DFT results

formula & space group & method & static dielectric constant & measured \\
\hline
monoclinic BiTaO$_4$ & C2/c, monoclinic & PBEsol & 45.5 & BiTaO4 (phase not stated): static permittivity = 43.5 (ceramic, microwave frequency) \\
BaSiO3 & Cmc21 & r2SCAN & 9.7 & BaSiO3 (P212121): static permittivity = 11.1 (polycrystal, 92.4% dense, Hakki-Coleman resonator) \\
orthorhombic Rb$_2$Ni$_3$Se$_4$ & Fmmm, orthorhombic & r²SCAN+rVV10 & 9.4 & - \\
monoclinic Rb$_2$U$_2$O$_7$ & P2$_1$/c, monoclinic & r2SCAN & 16.5 & - \\
monoclinic HgPt$_4$S$_5$ & P2/c, monoclinic & r²SCAN+rVV10 & 15.5 & - \\
rhombohedral LiGeBr$_3$ & R$\bar{3}$, rhombohedral & r²SCAN+rVV10 & 16.3 & - \\
double perovskite Rb$_2$NaInF$_6$ & - & HSE06 & 8.7 & - \\
orthorhombic Sc$_2$WO$_6$ & Pbcn, orthorhombic & r2SCAN & 32.2 & - \\
orthorhombic K$_2$NiS$_2$ & Immm, orthorhombic & r²SCAN+rVV10 & 8.1 & - \\
β-AgIO$_3$ & - & r²SCAN+D4 & 10.3 & - \\
CaGeO3 & R-3c & r2SCAN & 23.4 & CaGeO3 (phase not stated): static permittivity = 8.9 (ceramic, at 10 GHz) \\
triclinic TlAuCl$_4$ & P$\bar{1}$, triclinic & r²SCAN+rVV10 & 10.3 & - \\